Calculated properties

At the HSE06 hybrid DFT level, the rubidium mercury palladium fluoride Rb2HgPdF6 (Fm-3m) shows a maximum magnetic moment on an individual atom of 1.42 μB, a saturation magnetic polarisation J_s of 0.00 T and a magnetic energy difference ΔE = E_other − E_FM (lowest-energy other order) of -27 meV per magnetic atom.

According to r2SCAN meta-GGA, Ru2Rh intermetallic (P63/mmc) has a calculated density of 12.44 g/cm3, a decomposition energy (negative if stable) of 2 meV atom⁻¹, a crystal binding energy relative to isolated atoms of 6.01 eV/atom and a Fermi-level density of states of 0.89 per eV per atom.

At the r²SCAN+U level, the magnesium chromium titanium oxide MgCr2TiO6 (R3) shows a net spin moment of 0.60 Bohr magnetons per atom.

At the r2SCAN meta-GGA level, Cs2KAlF6 (R-3m) shows a V/N of 18.6 Å³/atom.

At the r2SCAN meta-GGA level, MnFeGa intermetallic (P63/mmc) shows a maximum magnetic moment on an individual atom of 3.49 μB, a saturation magnetic polarisation J_s of 1.75 T, a modulus of the electron spin polarization P(E_F) of 70 % and a magnetic energy difference ΔE = E_other − E_FM (lowest-energy other order) of 29 meV per magnetic atom.

At the DFT (PBE) level, CoBe2 (I4/mmm) shows a V/N of 8.4 Å³/atom.

At the r2SCAN meta-GGA level, the strontium manganese oxide SrMn3O4 (Pm-3m) shows a formation energy of -1.96 eV/atom.

At the HSE06 hybrid DFT level, the lithium cobalt sulfide Li2CoS2 (I-4m2) shows an E_g^HSE06 of 2.05 eV.

At the DFT (PBE) level, CrB-type HfPt shows a calculated density of 16.33 g/cm3, a decomposition energy (negative if stable) of -122 meV atom⁻¹, a crystal binding energy relative to isolated atoms of 7.09 eV/atom and a Fermi-level density of states of 0.45 per eV per atom.

According to r2SCAN meta-GGA, Mn2CoGa (F-43m) has a net spin moment of 0.48 Bohr magnetons per atom. In experiments on it, the saturation moment per atom is 0.525 μB (5 K, magnetometry).

At the DFT (PBE) level, PbF2 (C2/m) shows a V/N of 17.3 Å³/atom. In the lab, PbF2 (Fm-3m) shows a volume of 17.38 Å³/atom (diffraction).

According to r2SCAN meta-GGA, the barium cadmium oxide Ba2CdO3 (Cmcm) has an electronic dielectric permittivity ε_el (r2SCAN meta-GGA) of 4.35.